Computed values

Task: estimate the r2SCAN meta-GGA result for tetragonal BaGeLi2S4 in #121.
Answer: r2SCAN electronic dielectric constant 4.53

Task: estimate the r2SCAN meta-GGA result for tetragonal potassium tetraperoxoniobate in #121.
Answer: r2SCAN electronic dielectric constant 2.71

Q: What does r2SCAN meta-GGA give for triclinic Ba2HO6SrTa in #1?
A: The r2SCAN electronic dielectric constant is 3.72.

Task: estimate the r2SCAN meta-GGA result for rhombohedral cesium lithium molybdate in #146.
Answer: r2SCAN electronic dielectric constant 2.59
In the lab, CsLiMoO4 (cubic, point group -43m, F-43m) shows an electronic permittivity of 2.468 (single crystal, prism coupling with Sellmeier fit).

Task: estimate the r2SCAN meta-GGA result for anatase-type zirconia.
Answer: r2SCAN electronic dielectric constant 4.12
Experiment gives ZrO2 (phase not stated) an electronic permittivity of 4.8 (refractive index squared).

Q: What does r2SCAN meta-GGA give for rhombohedral CsKNb2O6 in #160?
A: The r2SCAN electronic dielectric constant is 4.59.

Q: What does r2SCAN meta-GGA give for wurtzite gallium antimonide in #186?
A: The r2SCAN electronic dielectric constant is 13.36.
When GaSb (F-43m) is measured, the electronic permittivity is 14.44.

Q: What does r2SCAN meta-GGA give for rhombohedral cadmium cyanamide in #160?
A: The r2SCAN electronic dielectric constant is 3.36.